DFT results

formula & symmetry & case & theory & result & experiment \\
\hline
hexagonal Na3P & - & - & PET-OMAD-S (machine-learned potential) & bulk modulus K 25 GPa & bulk modulus 26.5 GPa (hexagonal Na3As-type, powder, 300 K, XRD pressure-volume data) \\
MgSe & R3m & uniaxial [1-100] strain of +2% & PBEsol+D3(BJ) & elastic strain energy 1.283 meV per atom; tension-positive uniaxial stress 0.807 GPa & - \\